Calculated properties

Ti3Zr3Hf2Si8 [Pmm2, orthorhombic], P = 9 GPa
functional: DFT (r2SCAN)
remark: doubtful: the cell's symmetry or starting geometry may have kept it from a lower structure
a-axis length: 3.738 angstrom
b-axis length: 7.601 angstrom
c-axis lattice parameter: 8.719 angstrom
D_calc: 6.696 g/cm^3
⟨dNN⟩: 2.641 angstrom
shortest Hf–neighbor distance in the first coordination shell: 2.680 angstrom

LiH [Fm-3m]
functional: DFT (PBEsol)
a-axis length: 3.980 angstrom
D_calc: 0.837 g/cm^3
⟨dNN⟩: 1.990 angstrom
observed: a = 4.08 Å (NaCl type, 298 K), density = 0.78 g/cm³ (288 to 293 K)

NiAs-type PtBi [P63/mmc]
functional: DFT (PBEsol)
a-axis length: 4.365 angstrom
c-axis lattice parameter: 5.482 angstrom
D_calc: 14.84 g/cm^3
⟨dNN⟩: 2.805 angstrom
shortest distance between platinum and a neighbouring atom: 2.741 angstrom
observed: a = 4.315, c = 5.49 Å (NiAs type, powder, 298 K, X-ray diffraction)

Cr3NaO2F6 [P2_1/c, monoclinic]
functional: PBE+U
a-axis length: 5.667 angstrom
b-axis length: 4.794 angstrom
c-axis lattice parameter: 10.46 angstrom
angle between the a and c axes of the conventional cell: 97.40 deg

Fe2BaPAs [I4mm, tetragonal], uniaxial strain ε = +2.4% along [110]
functional: DFT (r2SCAN)
a-axis length: 3.894 angstrom
c-axis lattice parameter: 12.39 angstrom
D_calc: 6.274 g/cm^3
⟨dNN⟩: 2.445 angstrom
shortest Ba–neighbor distance in the first coordination shell: 3.356 angstrom
longest Ba–neighbour distance in the first coordination sphere: 4.229 angstrom

MoWS4 [R3m, rhombohedral], uniaxial strain ε = +2% along [11-20]
functional: PBE+D3(BJ)
a-axis length: 3.159 angstrom
c-axis lattice parameter: 35.93 angstrom
D_calc: 6.467 g/cm^3
⟨dNN⟩: 2.397 angstrom
shortest S–neighbor distance in the first coordination shell: 2.393 angstrom
longest S–neighbour distance in the first coordination sphere: 2.418 angstrom

Fe2Y2Sr4O9 [Fmmm, orthorhombic]
functional: PBE+U
a-axis length: 8.571 angstrom
b-axis length: 8.776 angstrom
c-axis lattice parameter: 15.65 angstrom

TaWSe4 [P-6m2]
functional: rev-vdW-DF2
a-axis length: 3.376 angstrom
c-axis lattice parameter: 12.97 angstrom
D_calc: 8.831 g/cm^3
⟨dNN⟩: 2.575 angstrom
observed: W0.50Ta0.50Se2 (alloy, CdCl2 type, R-3m): density = 8.999 g/cm³ (powder, X-ray density)

NbV2TiSi8 [Pmm2, orthorhombic], (001) biaxial strain, ε = -2%
functional: DFT (r2SCAN)
a-axis length: 3.394 angstrom
b-axis length: 3.484 angstrom
c-axis lattice parameter: 13.62 angstrom
D_calc: 4.819 g/cm^3
⟨dNN⟩: 2.440 angstrom
shortest Si–neighbor distance in the first coordination shell: 2.360 angstrom

W4Se5Te3 [P3m1, trigonal], (0001) biaxial strain, ε = -0.75%
functional: PBE+D3(BJ)
a-axis length: 3.335 angstrom
c-axis lattice parameter: 26.38 angstrom
D_calc: 9.888 g/cm^3
⟨dNN⟩: 2.583 angstrom
shortest Se–neighbor distance in the first coordination shell: 2.538 angstrom
longest Se–neighbour distance in the first coordination sphere: 2.547 angstrom

Al2PBr [P-6m2, hexagonal], P = 4 GPa
functional: rev-vdW-DF2
a-axis length: 3.678 angstrom
c-axis lattice parameter: 15.93 angstrom
D_calc: 2.933 g/cm^3
⟨dNN⟩: 2.408 angstrom
shortest Br–neighbor distance in the first coordination shell: 2.398 angstrom
longest Br–neighbour distance in the first coordination sphere: 2.398 angstrom

SnCdCu2O4 [I4mm, tetragonal]
functional: r²SCAN+D3(BJ)
a-axis length: 5.529 angstrom
c-axis lattice parameter: 6.491 angstrom
D_calc: 7.067 g/cm^3
⟨dNN⟩: 2.045 angstrom
shortest Cd–neighbor distance in the first coordination shell: 2.378 angstrom
longest Cd–neighbour distance in the first coordination sphere: 2.378 angstrom

Bi4Sb2Te9 [C2/m], +1.5% biaxial strain in the (001) plane
functional: PBE+D3(BJ)
a-axis length: 22.94 angstrom
b-axis length: 4.411 angstrom
c-axis lattice parameter: 11.14 angstrom
D_calc: 7.382 g/cm^3
⟨dNN⟩: 3.078 angstrom
shortest Bi–neighbor distance in the first coordination shell: 3.074 angstrom

Hf3Zr2S10, sheet, +1.5% uniaxial strain along a shortest lattice vector
functional: DFT (r2SCAN)
a-axis length: 3.715 angstrom
b-axis length: 31.60 angstrom
⟨dNN⟩: 2.546 angstrom
thickness excluding van der Waals radii: 2.872 angstrom
shortest Hf–neighbor distance in the first coordination shell: 2.535 angstrom
longest Hf–neighbour distance in the first coordination sphere: 2.555 angstrom

Ru4GeSi [P-6m2, hexagonal], P = 4 GPa
functional: DFT (PBEsol)
a-axis length: 4.182 angstrom
c-axis lattice parameter: 5.221 angstrom
D_calc: 10.61 g/cm^3
⟨dNN⟩: 2.467 angstrom
shortest Ge–neighbor distance in the first coordination shell: 2.414 angstrom
longest Ge–neighbour distance in the first coordination sphere: 2.754 angstrom

Bi3Ba4NaO [I4/mcm, tetragonal], uniaxial strain ε = +1% along [001]
functional: DFT (PBEsol)
a-axis length: 8.682 angstrom
c-axis lattice parameter: 17.12 angstrom
D_calc: 6.255 g/cm^3
⟨dNN⟩: 2.887 angstrom
shortest Ba–neighbor distance in the first coordination shell: 2.549 angstrom
longest Ba–neighbour distance in the first coordination sphere: 2.549 angstrom

delta-HfN, P = 5 GPa
functional: DFT (PBE)
a-axis length: 4.516 angstrom
D_calc: 13.88 g/cm^3
⟨dNN⟩: 2.258 angstrom
shortest Hf–neighbor distance in the first coordination shell: 2.258 angstrom
longest Hf–neighbour distance in the first coordination sphere: 2.258 angstrom
volume change: -1.794 %
observed: HfN (NaCl type, Fm-3m) at ambient pressure: density = 13.8 g/cm³ (X-ray density); HfN (fcc, Fm-3m) at ambient pressure: a = 4.518 Å

Ni4PtFe3 [P4/mmm, tetragonal], uniaxial strain ε = -0.5% along [001]
functional: DFT (PBEsol)
a-axis length: 5.070 angstrom
c-axis lattice parameter: 3.549 angstrom
D_calc: 10.87 g/cm^3
⟨dNN⟩: 2.503 angstrom
shortest Pt–neighbor distance in the first coordination shell: 2.535 angstrom
longest Pt–neighbour distance in the first coordination sphere: 2.547 angstrom

TiMo3N2 [Imm2]
functional: DFT (PBE)
a-axis length: 4.245 angstrom
b-axis length: 4.263 angstrom
c-axis lattice parameter: 7.978 angstrom
D_calc: 8.367 g/cm^3
⟨dNN⟩: 2.089 angstrom
shortest Mo–neighbor distance in the first coordination shell: 2.093 angstrom

RuIrNiAl3 [P4mm]
functional: DFT (PBE)
a-axis length: 3.005 angstrom
c-axis lattice parameter: 8.733 angstrom
D_calc: 9.114 g/cm^3
⟨dNN⟩: 2.553 angstrom

ZrLu2Ba [P-6m2, hexagonal]
functional: DFT (PBEsol)
a-axis length: 3.463 angstrom
c-axis lattice parameter: 11.64 angstrom
D_calc: 7.950 g/cm^3
⟨dNN⟩: 3.266 angstrom

YScSb4 [Amm2]
functional: DFT (PBE)
a-axis length: 4.396 angstrom
b-axis length: 4.314 angstrom
c-axis lattice parameter: 16.50 angstrom
D_calc: 6.588 g/cm^3
⟨dNN⟩: 3.118 angstrom
shortest Sb–neighbor distance in the first coordination shell: 3.080 angstrom

Ru3PbO8 [Cmmm, orthorhombic], (001) biaxial strain, ε = -0.5%
functional: DFT (PBE)
a-axis length: 6.523 angstrom
b-axis length: 6.635 angstrom
c-axis lattice parameter: 6.423 angstrom
D_calc: 7.627 g/cm^3
⟨dNN⟩: 1.980 angstrom
shortest Ru–neighbor distance in the first coordination shell: 1.930 angstrom

1T-PdTe2
functional: DFT (PBEsol)
a-axis length: 4.035 angstrom
c-axis lattice parameter: 5.087 angstrom
D_calc: 8.370 g/cm^3
⟨dNN⟩: 2.697 angstrom
shortest Pd–neighbor distance in the first coordination shell: 2.697 angstrom
longest Pd–neighbour distance in the first coordination sphere: 2.697 angstrom
observed: a = 4.037, c = 5.126 Å (Cd(OH)2 type, 293 K, X-ray powder diffraction), density = 8.3 g/cm³ (Cd(OH)2 (C6) type, single crystal, X-ray density)

TiTa2C3 [C2/m, monoclinic], uniaxial strain ε = -1.5% along [100]
functional: DFT (PBEsol)
a-axis length: 13.36 angstrom
b-axis length: 3.120 angstrom
c-axis lattice parameter: 6.229 angstrom
D_calc: 11.70 g/cm^3
⟨dNN⟩: 2.155 angstrom
shortest C–neighbor distance in the first coordination shell: 2.132 angstrom

H2MnFeO4 [Pmc2_1, orthorhombic], P = 4 GPa
functional: DFT (r2SCAN)
a-axis length: 3.021 angstrom
b-axis length: 4.477 angstrom
c-axis lattice parameter: 9.687 angstrom
D_calc: 4.482 g/cm^3
⟨dNN⟩: 1.380 angstrom
shortest O–neighbor distance in the first coordination shell: 0.995 angstrom

Ni2K14O9 [P1, triclinic]
functional: PBE+U
a-axis length: 7.499 angstrom
b-axis length: 7.507 angstrom
c-axis lattice parameter: 10.69 angstrom

21R-SiC, (0001) biaxial strain, ε = +1.6%
functional: DFT (PBEsol)
a-axis length: 3.130 angstrom
c-axis lattice parameter: 52.72 angstrom
D_calc: 3.126 g/cm^3
⟨dNN⟩: 1.894 angstrom
shortest C–neighbor distance in the first coordination shell: 1.892 angstrom
longest C–neighbour distance in the first coordination sphere: 1.911 angstrom
observed: unstrained SiC (21R, R3m): a = 3.08, c = 52.89 Å; unstrained SiC (phase not stated): density = 3.18 g/cm³ (ceramic, sintered)

VNaSe2 [R-3m, rhombohedral]
functional: DFT (PBEsol)
a-axis length: 3.711 angstrom
c-axis lattice parameter: 20.43 angstrom
D_calc: 4.741 g/cm^3
⟨dNN⟩: 2.651 angstrom
observed: a = 3.735 Å, density = 4.63 g/cm³ (type II, NaCrS2 type, 300 K, X-ray density, X-ray diffraction)

Sn2Rb2H5Br [P4/mmm, tetragonal]
functional: DFT (PBE)
a-axis length: 4.571 angstrom
c-axis lattice parameter: 10.80 angstrom
D_calc: 3.628 g/cm^3
⟨dNN⟩: 2.474 angstrom
shortest Sn–neighbor distance in the first coordination shell: 2.046 angstrom
longest Sn–neighbour distance in the first coordination sphere: 2.291 angstrom

LiInO2 [I41/amd], -1.5% biaxial strain in the (001) plane
functional: DFT (PBEsol)
a-axis length: 4.274 angstrom
c-axis lattice parameter: 9.524 angstrom
D_calc: 5.870 g/cm^3
⟨dNN⟩: 2.145 angstrom
shortest Li–neighbor distance in the first coordination shell: 2.145 angstrom
longest Li–neighbour distance in the first coordination sphere: 2.562 angstrom
observed: unstrained LiInO2 (I41/amd): a = 4.312, c = 9.342 Å (single crystal, diffraction)

TiZrPb2O6 [Amm2, orthorhombic], (001) biaxial strain, ε = +4.5%
functional: DFT (PBEsol)
a-axis length: 8.291 angstrom
b-axis length: 6.030 angstrom
c-axis lattice parameter: 5.726 angstrom
D_calc: 7.534 g/cm^3
⟨dNN⟩: 2.029 angstrom
shortest Pb–neighbor distance in the first coordination shell: 2.338 angstrom